HSE06@PBE gives chalcopyrite AGSe (I-42d) a calculated band gap of 1.31 eV. Measurements on it find a band gap of 1.7 eV (optical absorption edge).

HSE06 predicts that Cu2InGaSe4 (I-4) has a calculated band gap of 1.08 eV.

PBE predicts that Sn3SiO8 (R-3) (+1% uniaxial strain along [11-20]) has a calculated band gap of 0.93 eV.

HSE06@PBE predicts that SrSnO3 (P4/mbm) (-1.5% biaxial strain in the (001) plane) has a calculated band gap of 3.12 eV. In the lab, unstrained SrSnO3 (perovskite, Pnma) shows an optical gap of 4.06 eV.

PBE0@PBE gives alpha-cristobalite silicon dioxide (P41212) (+1.2% uniaxial strain along [100]) a calculated band gap of 8.14 eV. Measurements on unstrained SiO2 (α-quartz, P3121) find a band gap of 8.9 eV.

HSE06 predicts that WS2 (tungsten disulphide) (P63/mmc) has a calculated band gap of 1.42 eV. As measured, WS2 (P63/mmc) has a band gap of 1.35 eV (layer-type).

HSE06@PBE gives PbSiCl6 (P312) (+0.75% shear strain between [11-20] and [0001]) a calculated band gap of 4.50 eV.

PBEsol predicts that LiAsO3 (lithium metaarsenate) (R-3c) has a calculated band gap of 2.38 eV.

LDA predicts that Mn2NiAuSb2 (R3m) (at 4 GPa) has a calculated band gap of 0.00 eV.

rev-vdW-DF2 predicts that Ge2In2O5 (P-3m1) (on the lattice of Ge2Ga2O5) has a calculated band gap of 0.73 eV.

HSE06@PBE gives WMoSeTe3 (P3m1) (at 3 GPa) a calculated band gap of 0.85 eV.

HSE06 gives SnC3O8 (C2) a calculated band gap of 4.84 eV.